How well do first-principles methods describe PtSbSe (P213)?

Lattice constant a. Calculations give 6.331 Å with DFT-PBEsol and 6.391 Å with DFT-r2SCAN. Experiment gives 6.33 Å.